Calculated properties

Crystal & Space group & Case & Theory & Remark & Result & lab value \\
\hline
SrSnMoO6 & P312 & - & SevenNet-0 (machine-learned potential) & - & bulk modulus 79 GPa & - \\
As$_2$Se$_3$ (arsenic selenide) & - & isolated sheet, +2.4% uniaxial strain along a shortest lattice vector & HSE06+D3(BJ) & - & ionization energy 5.51 eV & - \\
hexagonal ordered MnSe$_{0.5}$Te$_{0.5}$ & P$\bar{6}$m2, #187 & -1.2% uniaxial strain along [0001] & GGA-PBEsol & - & lattice constant a 3.819 Å; lattice constant c 6.142 Å; density 6.773 g/cm³; mean distance to the nearest neighbour 2.654 Å; shortest distance from Mn to its first shell of neighbours 2.619 Å; longest distance from Mn to its first shell of neighbours 2.828 Å & - \\
trigonal Li$_2$CuN & P3m1, #156 & - & r²SCAN & - & density of states within about 0.2 eV of the Fermi level 0.089 states/eV per atom & - \\
wurtzite Si$_{0.5}$Ge$_{0.5}$ & - & - & r²SCAN & - & calculated smallest direct gap 0.783 eV & - \\
trigonal AlAgCu$_2$ & P$\bar{3}$m1, #164 & - & PET-OMat-S (machine-learned potential) & - & bulk modulus 109 GPa & - \\
orthorhombic Al$_3$B$_3$N$_5$As & Amm2, #38 & - & DFT-LDA & - & formation energy -0.73 eV/atom & - \\
trigonal ordered AlAs$_{0.5}$Sb$_{0.5}$ & P3m1, #156 & - & PET-OMat-S (machine-learned potential) & - & elastic constant C44 26.79 GPa; Poisson's ratio (Hill average) 0.264; Vickers hardness (empirical estimate) 4.772 GPa; longitudinal speed of sound in a polycrystal 5.037 km/s; transverse speed of sound in a polycrystal 2.853 km/s; elastic Debye temperature 315.6 K & - \\
monoclinic In$_3$Ga$_2$AlN$_6$ & Cm, #8 & - & GFN1-xTB (tight binding) & - & shear modulus (Hill average) 37.08 GPa; Young's modulus (Hill average) 97.35 GPa & - \\
rhombohedral ordered Ta$_{0.4}$Nb$_{0.6}$C & R$\bar{3}$m, #166 & on the lattice of Ta2Nb3N5 & DFT-LDA & - & density of states within about 0.2 eV of the Fermi level 0.356 states/eV per atom & - \\
cubic K$_2$TaBiO$_6$ & Fm$\bar{3}$m, #225 & - & AM05 & - & calculated smallest direct gap 0.666 eV & - \\
trigonal Ti$_2$MoN$_3$ & P$\bar{3}$m1, #164 & at 4.5 GPa & WC & - & density of states within about 0.2 eV of the Fermi level 0.502 states/eV per atom & - \\
tetragonal ordered GaP$_{0.5}$As$_{0.5}$ & P$\bar{4}$m2, #115 & on the lattice of In2PAs & DFT-LDA & doubtful & shear modulus (Hill average) 32.71 GPa; Young's modulus (Hill average) 66.09 GPa; elastic constant C11 68.69 GPa; elastic constant C12 -5.08 GPa; elastic constant C13 3.78 GPa; elastic constant C33 60.06 GPa & - \\
orthorhombic PdNi$_2$ & Immm, #71 & - & GGA-PBE & - & density of states within about 0.2 eV of the Fermi level 1.571 states/eV per atom; spin polarisation near the Fermi level -81.06 %; largest spin moment on one atom 0.746 μB & - \\
SbRhS4 & - & sheet & GGA-PBEsol & - & electron affinity 5.51 eV & - \\
trigonal ordered Sn$_{0.125}$Si$_{0.875}$C & P3m1, #156 & +0.8% biaxial strain in the (0001) plane & r²SCAN & - & strain normal to the (0001) plane -0.155 % & - \\
Ba3TiO5 & I4/mcm & +1% biaxial strain in the (110) plane, other dimensions held & GGA-PBE & - & mean electron effective mass 1.47 m_e & - \\
monoclinic PtSTe & Cm, #8 & - & r²SCAN & doubtful: it includes the strain energy of another functional's geometry & formation energy -0.26 eV/atom & - \\
tetragonal ordered Zr$_{0.5}$Ti$_{0.5}$N & P4/mmm, #123 & - & LAK & doubtful: it includes the strain energy of another functional's geometry & formation energy -1.74 eV/atom & - \\
8H-zinc sulphide & - & +1% uniaxial strain along [0001] & GGA-PBE & - & volume 20.3 Å³/atom & unstrained ZnS (8-layer polytype, P63mc): volume = 19.71 Å³/atom (diffraction) \\
hexagonal Ni$_3$CuIn$_2$ & P$\bar{6}$m2, #187 & at 3 GPa & PET-OMat-S (machine-learned potential) & - & volume 14.0 Å³/atom & - \\
GeSiC2 & P-6m2 & +1% uniaxial strain along [0001] & r2SCAN+D3(BJ) & - & lowest optical phonon at the zone centre (negative if imaginary) 44.49 cm⁻¹; mean electronic relative permittivity 7.570; long-wavelength refractive index (mean over directions) 2.751 & - \\
FeNiBi2 & Cmmm & -1.2% uniaxial strain along [100] & GGA-PBEsol & - & lattice constant a 5.329 Å; lattice constant b 9.832 Å; lattice constant c 8.925 Å; density 11.35 g/cm³; mean distance to the nearest neighbour 2.682 Å; shortest distance from Ni to its first shell of neighbours 2.664 Å & - \\
indium monotelluride-II & - & at 1 GPa & GGA-PBEsol & without LO-TO splitting & highest zone-center phonon frequency 95 cm-1 & - \\
hexagonal MoSSe & P$\bar{6}$m2, #187 & -0.5% uniaxial strain along [0001] & r2SCAN+rVV10 & - & calculated band gap 0.70 eV & MoSSe (P3m1): optical gap = 1.68 eV (film, 1 layer, photoluminescence) \\
marcasite-type osmium diphosphide & - & - & GW (G₀W₀@PBE) & - & calculated band gap 0.92 eV & optical gap = 1.2 eV (ceramic, 298 K, approximate, sintered sample, diffuse reflectance) \\
wurtzite indium(III) arsenide & - & -2% biaxial strain in the (0001) plane & GGA-PBE & - & volume 28.8 Å³/atom & unstrained InAs (F-43m): volume = 27.79 Å³/atom (diffraction) \\
trigonal NbSi$_7$C$_8$ & P3m1, #156 & - & GFN1-xTB (tight binding) & - & volume 11.6 Å³/atom & - \\
Na2ClBr & R-3m & +2% biaxial strain in the (10-10) plane & GGA-PBE & without LO-TO splitting & highest zone-center phonon frequency 195 cm-1 & - \\
cubic ordered Sr$_{0.5}$Ba$_{0.5}$RuO$_3$ & Fm$\bar{3}$m, #225 & at 8 GPa & GGA-PBEsol & - & net magnetic moment 0.26 μB/atom & - \\
fcc Ca & Fm-3m & - & GGA-PBEsol & doubtful: the average over energy may be far from the value at the Fermi level itself, and can even change the other way & density of states within about 0.2 eV of the Fermi level 1.290 states/eV per atom & - \\
tetragonal CdPbO$_2$ & P4mm, #99 & - & MACE-MPA-0+D3(BJ) (machine-learned potential) & - & lowest optical phonon at the zone centre (negative if imaginary) 85.72 cm⁻¹ & - \\